[B3LYP] BiAgCs2Br6 double perovskite: calculated bandgap = 2.46 eV; vs lab value: band gap 2.22 eV (cubic double perovskite, powder, UV-Vis absorption)
[GGA-PBE] HfMn6Sn6 [P6/mmm], +1.5% uniaxial strain along [0001]: calculated bandgap = 0.00 eV
[GGA-PBEsol] Rh3Pt5 [No. 139], biaxially strained by +0.5% in the (001) plane: calculated bandgap = 0.00 eV
[rVV10] 1T-TiSSe [No. 156]: calculated bandgap = 0.00 eV
[B3LYP] BiSb3Se3Te3 [No. 160], uniaxial [100] strain of +0.8%: calculated bandgap = 0.93 eV
[PBE0@PBE] Hf2Mg3O7 [No. 36], biaxially strained by +1.5% in the (001) plane: calculated bandgap = 6.67 eV
[GW (G₀W₀@PBEsol)] hexagonal MoTe2: calculated bandgap = 0.89 eV; vs lab value: band gap 1.0 eV (indirect, bulk)
[PBE0@PBE] ZrHfSrBaO6 [No. 47], +2.25% shear, axes [001] and [010] (remark: doubtful: the cells may differ in a second way, such as a distortion that only some of them made, so their differences needn't come from the stated change): calculated bandgap = 5.95 eV
[WC] AuCoVY [No. 38]: calculated bandgap = 0.00 eV
[GGA-PBEsol] Zr2SrBa3O8 [No. 38]: calculated bandgap = 3.04 eV
[DFT-LDA] ferroelectric NbLiO3 [No. 161], uniaxial [1-100] strain of -1%: calculated bandgap = 3.45 eV; vs lab value: unstrained NbLiO3 (R3c): band gap 3.95 eV (optical absorption)
[mBJ] BeCd3S3Se [No. 160]: calculated bandgap = 2.76 eV